First-principles data

Within DFT-PBEsol, monoclinic InGa2Sb3 (010) [Cm, No. 8] (thickness t = 20.2 Å) is found to have a conduction band minimum below the vacuum level of 4.0 eV.
orthorhombic CsRb5O6 [Imm2, No. 44] was studied in PBE+D3(BJ), where its polycrystalline longitudinal sound velocity equals 3.153 km/s, its polycrystalline transverse sound velocity equals 1.555 km/s and its Debye temperature from elastic constants equals 182.8 K.
An isolated sheet of TiPt2S2Se4 was studied in PET-OMat-S (machine-learned potential), where its enthalpy of formation equals -0.6 eV per atom.
monoclinic HfTiN2 (010) [C2/m, No. 12] (thickness t = 4.6 Å) was studied in DFT-PBEsol, where its theoretical band gap Eg equals 0.0 eV.
Within DFT-PBEsol, cubic LaB6 (110) [Pm-3m, No. 221] (thickness t = 8.8 Å) is found to have a mean nearest-neighbour distance of 1.861 Å, a distance between the top and bottom atomic planes of the slab of 7.581 Å and a closest atom–atom distance of 1.645 Å.
Within DFT-PBEsol, triclinic MgHgSi2S5O [P1, No. 1] is found to have an atomic volume of 17 Å3/atom.
orthorhombic ScTaAl2 (100) [Pmn21, No. 31] (thickness t = 7.6 Å) was studied in DFT-PBEsol, where its E_surf equals 1.6 J/m².
A neutral vacancy on the S sublattice (site 1 of 7) in monoclinic W4S7Se [Pm, No. 6] (supercell size: 24 atoms, reference: pure elements) was studied in PET-OMat-S+D3(BJ) (machine-learned potential), where its ΔEf equals 3.6 eV.
Within WC, Pb substituting for Mo (next to 4 Nb and 4 W) in NbW2Mo2 [I4mm] (25% Pb) is found to have a density of states within about 0.4 eV of the Fermi energy of 0.759 states/eV per atom.
Within EAM (force field), orthorhombic FeCoPd2 [Pmmm, No. 47] is found to have an atomic volume of 13 Å3/atom.
A neutral vacancy on the O sublattice (site 4 of 4) in hexagonal HAl5O8 [P63mc, No. 186] (supercell size: 28 atoms, reference: pure elements) was studied in DFT (r2SCAN), where its ΔEf equals 7.4 eV.
Within DFT (r2SCAN), tetragonal KLaNb2O6 [P4/mmm, No. 123] is found to have a unit cell dimension a of 4.046 Å, a lattice parameter c of 8.012 Å, a D_calc of 5.822 g/cm3, a mean nearest-neighbour distance of 2.170 Å and a La–neighbour distance averaged over the 12 closest atoms of 2.782 Å.
Within DFT-PBE, cubic TaSTe (001) [F-43m, No. 216] (thickness t = 5.3 Å) is found to have an E_surf of 0.3 J/m².
trigonal SnGe2Se3 (11-20) [P3m1, No. 156] (thickness t = 8.0 Å) was studied in DFT-PBEsol, where its E_surf equals 0.3 J/m².
trigonal BaNa2S2 (11-20) [P-3m1, No. 164] (thickness t = 11.4 Å) was studied in HSE06@PBE, where its conduction band minimum below the vacuum level equals 1.8 eV.
cotunnite PbF2 was studied in AM05, where its atomic volume equals 16 Å3/atom. Measurements on PbF2 (Pnma) find a volume of 16.01 Å³/atom (diffraction).
Within DFT-PBEsol, monoclinic Pt2STe (010) [P21/m, No. 11] (thickness t = 3.8 Å) is found to have an E_surf of 0.7 J/m².
monoclinic In3Ga3As2P3Sb [Pm, No. 6] was studied in MS2 (remark: doubtful: it includes the strain energy of another functional's geometry), where its mixing energy relative to In3Ga3As5Sb and In3Ga3P5Sb in the Pm structure equals 4.415 meV per atom.
h-MgO (11-20) [P63/mmc, No. 194] (thickness t = 8.8 Å) was studied in DFT-PBEsol, where its E_vac − E_VBM equals 5.3 eV. In the lab, MgO (Fm-3m) shows an ionisation energy of 6.7 eV (MIES).
Within DFT-PBEsol, neutral H in an interstitial position in monoclinic KReO4 [C2/c, No. 15] (supercell size: 24 atoms, reference: pure elements) is found to have a ΔEf of 0.9 eV.
A Zn atom occupying an In lattice site in a sheet of InGaSe2 (on 1 of 9 sublattice sites) was studied in hybrid DFT (HSE06) (remark: doubtful), where its total magnetic moment per cell equals 1 Bohr magnetons.
NaBiO2 [I41/amd] was studied in mBJ, where its harmonic mean of the directional hole effective masses equals 0.280 m₀.
Within DFT-PBEsol, cubic Ti4C3N [Pm-3m, No. 221] is found to have a density of states within about 0.4 eV of the Fermi energy of 0.241 states/eV per atom.
Within DFT-PBEsol, an isolated sheet of BN is found to have a theoretical largest eigenvalue gap in the neighborhood of the Fermi level of 4.632 eV and a theoretical gap between the highest occupied and lowest unoccupied levels of 4.632 eV.
A neutral W vacancy in TaWN2 [P3m1] (under -1.2% of biaxial strain in the (0001) plane, 36-atom cell) was studied in revTPSS, where its density of states within about 0.4 eV of the Fermi energy equals 0.224 states/eV per atom.
trigonal La3YO6 (11-20) [P3m1, No. 156] (thickness t = 3.8 Å) was studied in DFT-PBE, where its theoretical min. direct gap equals 2.845 eV.
Within DFT (r2SCAN), As substituting for S in corderoite (Hg3S2Cl2) [I213] (1 in 8) is found to have a substitution energy E_sub of 1.5 eV.
An isolated sheet of Mo4Se3STe4 was studied in DFT-PBE (remark: doubtful: the cell and its end members may not have kept one structure), where its mixing energy relative to isostructural MoSTe and MoSeTe sheets equals -2.032 meV per atom.
Within RPBE, a Zn atom occupying a Li lattice site in trigonal RbLi2H3 [P-3m1, No. 164] (on 1 of 8 sublattice sites) (remark: doubtful: it includes the strain energy of another functional's geometry) is found to have a substitution energy E_sub of 1.6 eV.
Within rVV10, an isolated sheet of monoclinic SnGeSb4Se8 [C2/m, No. 12] (1-layer slab) is found to have a mean nearest-neighbour distance of 2.855 Å, a geometric thickness (center to center of the outermost atoms) of 10.44 Å, a unit cell dimension a of 4.119 Å and a b of 7.159 Å.
hexagonal WMo3N4 (11-20) [P-6m2, No. 187] (thickness t = 7.1 Å) was studied in PET-OMat-S (machine-learned potential), where its E_surf equals 2.2 J/m².
A N atom occupying a C lattice site (site 6 of 6) in trigonal SnSi5C6 [P3m1, No. 156] (on 1 of 24 sublattice sites) was studied in DFT (LDA), where its substitution energy E_sub equals -0.8 eV.